[r2SCAN meta-GGA] NbMoAg2Al4 (P-4m2): electron-phonon resistivity at 300 K = 53 μΩ-cm
[DFT (PBEsol)] Ba2Sr2Zn (P4/mmm): bulk elastic modulus = 15 GPa
[r2SCAN meta-GGA] SrZn₂P₂ (P3̄m1): calculated Eg^dir = 1.330 eV; vs lab value: smallest direct gap 1.89 eV (powder, diffuse reflectance)
[r²SCAN+D3(BJ)] tungsten thiotetrachloride (P1̄): calculated Eg^dir = 2.039 eV
[WC] FeCoSi₄ (I422): electronic density of states near the Fermi level (within about 0.4 eV) = 0.564 states/eV per atom
[DFT (PBEsol)] rutile tungsten dioxide (P4₂/mnm), -0.5% biaxial strain in the (100) plane: calculated energy gap = 0.0 eV
[HSE06 hybrid DFT] SrPdSb (P6̄m2), +3% uniaxial strain along [1-100]: lowest zone-center optical phonon frequency (negative if imaginary) = 83.34 cm⁻¹
[sX-LDA] ScInN2 (P-4m2), -1.5% uniaxial strain along [001]: calculated energy gap = 1.9 eV
[PBEsol+SOC] TiRhGe (P6₃/mmc): V/N = 14 Å^3/atom
[PET-OMat-S (machine-learned potential)] PdNiIn2 (P4/mmm): V/N = 17 Å^3/atom
[r²SCAN0] Zr₂N₂O (I4/mmm), +0.8% biaxial strain in the (001) plane: calculated Eg^dir = 4.035 eV
[r2SCAN meta-GGA] LuMoO₄Br (P1̄), -1.6% uniaxial strain along [001]: strain energy Es = 1.470 meV/atom, uniaxial stress (tension positive) = -1.708 GPa
[HISS] L12 VPd₃, +2.25% uniaxial strain along [111], other dimensions held (remark: not the ground state): calculated energy gap = 0.0 eV
[SevenNet-0 (machine-learned potential)] Fe₄ZrSi₃ (P4/mmm) (remark: without LO-TO splitting): maximum zone-center phonon frequency (no LO-TO splitting) = 391 cm⁻¹
[DFT-LDA] PtAgCu3 (Cm): electronic density of states near the Fermi level (within about 0.4 eV) = 0.324 states/eV per atom
[rVV10+U+SOC] ilmenite nickel titanate (R3̄) (remark: not the ground state): maximum local spin moment = 1.765 μB, largest orbital moment magnitude on any atom = 0.144 μB; vs lab value: ordered moment 2.25 μB (ilmenite, for Ni)
[HISS] LaWN3 (Pmc21): calculated energy gap = 1.5 eV; vs lab value: LaWN3 (R3c): band gap 1.2 eV (powder)
[AM05] ZrNbTi2Si4 (Pm): formation enthalpy = -0.9 eV atom⁻¹
[AM05] WCu₂Ag (P4/mmm): electronic density of states near the Fermi level (within about 0.2 eV) = 0.544 states/eV per atom, average electron speed at the Fermi level = 4.951 10⁵ m/s
[PBEsol+DMFT] Cu3Au-type Ni₃Sn: largest persistent d-electron local moment in the paramagnet = 0.084 μB, max. instantaneous d moment = 0.985 μB, quasiparticle mass enhancement = 1.605
[r2SCAN meta-GGA] BaCa₂SeO₆ (R3̄) (remark: without LO-TO splitting): maximum zone-center phonon frequency (no LO-TO splitting) = 689 cm⁻¹
[PET-OMAD-S (machine-learned potential)] Al₅PAsSb₃ (Imm2): GH = 30.66 GPa, modulus of elasticity (Hill average) = 78.43 GPa, Poisson's ratio (Hill) = 0.279, Vickers hardness HV from an empirical formula = 4.630 GPa, polycrystalline longitudinal elastic wave velocity vl = 5.071 km s⁻¹, transverse sound velocity vt of the polycrystalline aggregate = 2.808 km s⁻¹
[MACE-MPA-0 (machine-learned potential)] Ba₂Sb₂O₇ (Imma): V/N = 15 Å^3/atom
[r²SCAN+SOC] SnSi₇ (Cmm2) (remark: doubtful: it includes the strain energy of another functional's geometry): formation enthalpy = 0.2 eV atom⁻¹